DFT results

According to r2SCAN+rVV10, ScTaC (#156) has an atomic volume of 15 Å3/atom. At the r2SCAN meta-GGA level, WPt8 (I4/mmm) shows an atomic volume of 15 Å3/atom. At the r2SCAN meta-GGA level, KMgAsO4 (Pc) shows an atomic volume of 16 Å3/atom. At the r2SCAN meta-GGA level, Sr3Ni6Sb4P2 (#71) shows an atomic volume of 19 Å3/atom. According to r2SCAN+U, Li3FeCr2O6 (C2/m) has an atomic volume of 9 Å3/atom. At the r2SCAN+rVV10 level, IrTe2 (iridium ditelluride) (#12) shows an atomic volume of 24 Å3/atom. As measured, IrTe2 (C2) has a volume of 23.77 Å³/atom (100 K, diffraction). At the HSE06 hybrid DFT level, Li2CaGeO4 (lithium calcium germanate) (#121) shows an atomic volume of 11 Å3/atom. In the lab, it shows a volume of 10.89 Å³/atom (diffraction). At the r2SCAN meta-GGA level, Ni3PtSb8 (P2/m) shows an atomic volume of 22 Å3/atom. At the r2SCAN meta-GGA level, Mg5Ag4 (#139) shows an atomic volume of 18 Å3/atom. According to r2SCAN meta-GGA, Ca2PF (P3m1) has an atomic volume of 24 Å3/atom. According to r2SCAN+rVV10, MnPt2Se6 (#12) has an atomic volume of 22 Å3/atom. According to DFT (PBEsol), HfGa (#62) has an atomic volume of 18 Å3/atom. In experiments on HfGa (Pbcm), the volume is 18.35 Å³/atom (diffraction). At the r2SCAN meta-GGA level, Mg17GaAl11 (#8) shows an atomic volume of 20 Å3/atom. According to HSE06 hybrid DFT, AgZn2O(BO3) (#14) has an atomic volume of 12 Å3/atom. According to r2SCAN meta-GGA, Sc4SeS4 (#12) has an atomic volume of 20 Å3/atom. At the r2SCAN+rVV10 level, SrPbO3 (strontium metaplumbate) (#62) shows an atomic volume of 16 Å3/atom. Experiment gives it a volume of 14.54 Å³/atom (diffraction).